Comparing methods with experiment: lattice constant a

### alpha-Sr2CrO4
| source | value | notes |
|---|---|---|
| experiment | 3.819 Å | powder XRD |
| r²SCAN | 3.785 Å | calculated |
| PBEsol | 3.751 Å | calculated |
| PBE | 3.808 Å | calculated |

### GdOs2 (P63/mmc)
| source | value | notes |
|---|---|---|
| experiment | 5.319 Å | MgZn2 type (C14) |
| PBEsol | 5.257 Å | calculated |

### MgCuAs (P4/nmm)
| source | value | notes |
|---|---|---|
| experiment | 3.953 Å | C38 |
| experiment | 3.96 Å | Cu2Sb type |
| experiment | 3.961 Å | diffraction |
| PBE | 4.01 Å | calculated |
| PBEsol | 3.958 Å | calculated |
| r²SCAN | 3.961 Å | calculated |

### Nb4Ni4Si7 (I4/mmm)
| source | value | notes |
|---|---|---|
| experiment | 12.571 Å | Co4Zr4Ge7 type |
| PBE | 12.64 Å | calculated |

### Cr23C6-type Ni23B6
| source | value | notes |
|---|---|---|
| experiment | 10.761 Å | diffraction |
| PBE | 10.44 Å | calculated |

### NaZnBi (P4/nmm)
| source | value | notes |
|---|---|---|
| experiment | 4.511 Å | single crystal, single-crystal X-ray diffraction |
| r²SCAN | 4.527 Å | calculated |

### Mo5B2P (I4/mcm)
| source | value | notes |
|---|---|---|
| experiment | 5.971 Å | tetragonal Cr5B3-type (T2 phase), 300 K, powder XRD |
| experiment | 5.973 Å | tetragonal Cr5B3 type, 300 K, powder XRD |
| r²SCAN | 5.969 Å | calculated |

### Tl3AsS3 (R3m)
| source | value | notes |
|---|---|---|
| experiment | 9.571 Å | ellisite, hexagonal axes, X-ray diffraction |
| experiment | 9.57 Å | diffraction |
| experiment | 9.57 Å | ellisite, synthetic |
| PBEsol | 9.446 Å | calculated |